Calculated properties

Formula & Space group & Case & Functional & Remark & Result & observed \\
\hline
dhcp aluminium & P6_3/mmc & (0001) plane strained biaxially by +3% & PBE+D3(BJ) & - & volume 16.4 Å^3/atom & unstrained Al (Fm-3m): volume = 16.60 Å³/atom (diffraction) \\
hexagonal Al2SeS & P-6m2 & under 4 GPa pressure & PBE+D3(BJ) & without LO-TO splitting & highest Γ-point phonon frequency 508 cm^-1 & - \\
trigonal Al2GaAsSb2 & P3m1 & - & r2SCAN & - & heat of formation -0.34 eV atom⁻¹ & - \\
trigonal LaLuO3 (lanthanum lutetium oxide) & P3m1 & (0001) plane strained biaxially by +1% & PBE & - & energy difference ΔE with respect to the unstrained lattice 1.977 meV per atom; average in-plane stress (tensile positive) 2.274 GPa & - \\